{"compound": "Ni21Be2B6", "space_group": "Fm-3m", "method": "r²SCAN", "remark": "the magnetic order is undecided", "maximum local magnetic moment [μ_B]": 0.68, "saturation magnetisation μ_0M_s [T]": 0.10, "magnitude of the spin polarization at the Fermi level [%]": 32}
{"compound": "Ti2CoCu3In2", "space_group": "Pn-3m, No. 224", "method": "r²SCAN", "maximum local magnetic moment [μ_B]": 1.59, "saturation magnetisation μ_0M_s [T]": 0.00, "magnitude of the spin polarization at the Fermi level [%]": 0.0, "energetic preference for ferromagnetism over the lowest-lying alternative ordering [meV per magnetic atom]": -41}
{"compound": "Cu2UCl6", "space_group": "P-62m, No. 189", "method": "r²SCAN+rVV10", "maximum local magnetic moment [μ_B]": 1.94, "saturation magnetisation μ_0M_s [T]": 0.00, "energetic preference for ferromagnetism over the lowest-lying alternative ordering [meV per magnetic atom]": -5}
{"compound": "MnZrCl6", "space_group": "R-3, No. 148", "method": "r²SCAN+U", "maximum local magnetic moment [μ_B]": 4.49, "saturation magnetisation μ_0M_s [T]": 0.00, "energetic preference for ferromagnetism over the lowest-lying alternative ordering [meV per magnetic atom]": -1}
{"compound": "NiMn3O5", "space_group": "Cmcm, No. 63", "method": "r²SCAN+U", "maximum local magnetic moment [μ_B]": 4.00, "saturation magnetisation μ_0M_s [T]": 0.00, "energetic preference for ferromagnetism over the lowest-lying alternative ordering [meV per magnetic atom]": -19}
{"compound": "MnPO3", "space_group": "P-31m", "method": "r²SCAN+U", "maximum local magnetic moment [μ_B]": 4.26, "saturation magnetisation μ_0M_s [T]": 0.00, "energetic preference for ferromagnetism over the lowest-lying alternative ordering [meV per magnetic atom]": -71}
{"compound": "MnBe5", "space_group": "P-3m1", "method": "r²SCAN", "maximum local magnetic moment [μ_B]": 2.41, "saturation magnetisation μ_0M_s [T]": 0.00, "magnitude of the spin polarization at the Fermi level [%]": 0.0, "energetic preference for ferromagnetism over the lowest-lying alternative ordering [meV per magnetic atom]": -44}
{"compound": "LiNi2O4", "space_group": "R-3m", "method": "r²SCAN+U", "maximum local magnetic moment [μ_B]": 1.66, "saturation magnetisation μ_0M_s [T]": 0.00, "energetic preference for ferromagnetism over the lowest-lying alternative ordering [meV per magnetic atom]": -3}
{"compound": "Ti2VF9", "space_group": "P2/m", "method": "r²SCAN+U", "maximum local magnetic moment [μ_B]": 1.62, "saturation magnetisation μ_0M_s [T]": 0.00, "energetic preference for ferromagnetism over the lowest-lying alternative ordering [meV per magnetic atom]": -10}
{"compound": "CsFeUO5", "space_group": "P-3m1, No. 164", "method": "r²SCAN+U", "maximum local magnetic moment [μ_B]": 3.65, "saturation magnetisation μ_0M_s [T]": 0.00, "energetic preference for ferromagnetism over the lowest-lying alternative ordering [meV per magnetic atom]": -135}
{"compound": "ferberite (FeWO4)", "method": "GGA-PBE", "maximum local magnetic moment [μ_B]": 3.31, "saturation magnetisation μ_0M_s [T]": 0.00, "energetic preference for ferromagnetism over the lowest-lying alternative ordering [meV per magnetic atom]": -14.7, "observed": "ordered moment 4.75 μB (for Fe, at 30 K, by neutron diffraction, on a powder)"}
{"compound": "Hf6Co8Be15", "space_group": "Fm-3m, No. 225", "method": "r²SCAN", "remark": "the magnetic order is undecided", "maximum local magnetic moment [μ_B]": 0.81, "saturation magnetisation μ_0M_s [T]": 0.00, "magnitude of the spin polarization at the Fermi level [%]": 0.0, "energetic preference for ferromagnetism over the lowest-lying alternative ordering [meV per magnetic atom]": -3}
{"compound": "Fe10B3", "space_group": "C2/c", "method": "r²SCAN", "maximum local magnetic moment [μ_B]": 2.91, "saturation magnetisation μ_0M_s [T]": 2.17, "magnitude of the spin polarization at the Fermi level [%]": 26}
{"compound": "SrLaMn2O5", "space_group": "P4/mmm", "method": "r²SCAN+U", "maximum local magnetic moment [μ_B]": 3.70, "saturation magnetisation μ_0M_s [T]": 0.00, "magnitude of the spin polarization at the Fermi level [%]": 0.0, "energetic preference for ferromagnetism over the lowest-lying alternative ordering [meV per magnetic atom]": -100}
{"compound": "Sr2MnO2Cl2", "space_group": "I4/mmm, No. 139", "method": "r²SCAN+U", "maximum local magnetic moment [μ_B]": 4.05, "saturation magnetisation μ_0M_s [T]": 0.00, "energetic preference for ferromagnetism over the lowest-lying alternative ordering [meV per magnetic atom]": -51}
{"compound": "double perovskite Sr2NiReO6", "method": "r²SCAN", "remark": "the magnetic order is undecided", "maximum local magnetic moment [μ_B]": 1.68, "saturation magnetisation μ_0M_s [T]": 0.29, "magnitude of the spin polarization at the Fermi level [%]": 99, "energetic preference for ferromagnetism over the lowest-lying alternative ordering [meV per magnetic atom]": 3}
{"compound": "BaUO3", "space_group": "Imma", "method": "r²SCAN", "maximum local magnetic moment [μ_B]": 1.65, "saturation magnetisation μ_0M_s [T]": 0.27, "energetic preference for ferromagnetism over the lowest-lying alternative ordering [meV per magnetic atom]": 2}
{"compound": "Sc2FeRu", "space_group": "I4/mmm, No. 139", "method": "r²SCAN", "maximum local magnetic moment [μ_B]": 2.84, "saturation magnetisation μ_0M_s [T]": 0.00, "magnitude of the spin polarization at the Fermi level [%]": 0.0, "energetic preference for ferromagnetism over the lowest-lying alternative ordering [meV per magnetic atom]": -17.7}
{"compound": "Yb2O3", "space_group": "C2/m, No. 12", "method": "r²SCAN", "maximum local magnetic moment [μ_B]": 0.92, "saturation magnetisation μ_0M_s [T]": 0.00, "energetic preference for ferromagnetism over the lowest-lying alternative ordering [meV per magnetic atom]": 0.0, "observed": "Yb2O3 (Ia-3): ordered moment 1.86 μB (for Yb, 1.25 K, site II)"}
{"compound": "MgScV2O6", "space_group": "P1, No. 1", "method": "r²SCAN+U", "maximum local magnetic moment [μ_B]": 1.43, "energetic preference for ferromagnetism over the lowest-lying alternative ordering [meV per magnetic atom]": 6}
{"compound": "Ta2VCo", "space_group": "Fm-3m, No. 225", "method": "r²SCAN", "maximum local magnetic moment [μ_B]": 1.32, "saturation magnetisation μ_0M_s [T]": 0.03, "magnitude of the spin polarization at the Fermi level [%]": 71}
{"compound": "FeRhF6", "space_group": "R-3", "method": "r²SCAN", "maximum local magnetic moment [μ_B]": 3.97, "saturation magnetisation μ_0M_s [T]": 0.60, "energetic preference for ferromagnetism over the lowest-lying alternative ordering [meV per magnetic atom]": 2}
{"compound": "TiNi6Al", "space_group": "P4/mmm, No. 123", "method": "r²SCAN", "remark": "the magnetic order is undecided", "maximum local magnetic moment [μ_B]": 0.20, "saturation magnetisation μ_0M_s [T]": 0.07, "magnitude of the spin polarization at the Fermi level [%]": 74, "energetic preference for ferromagnetism over the lowest-lying alternative ordering [meV per magnetic atom]": 4}
{"compound": "Ca3TlAs", "space_group": "Cmcm, No. 63", "method": "r²SCAN", "remark": "the magnetic order is undecided", "maximum local magnetic moment [μ_B]": 0.19, "saturation magnetisation μ_0M_s [T]": 0.07, "magnitude of the spin polarization at the Fermi level [%]": 43, "energetic preference for ferromagnetism over the lowest-lying alternative ordering [meV per magnetic atom]": 0.5}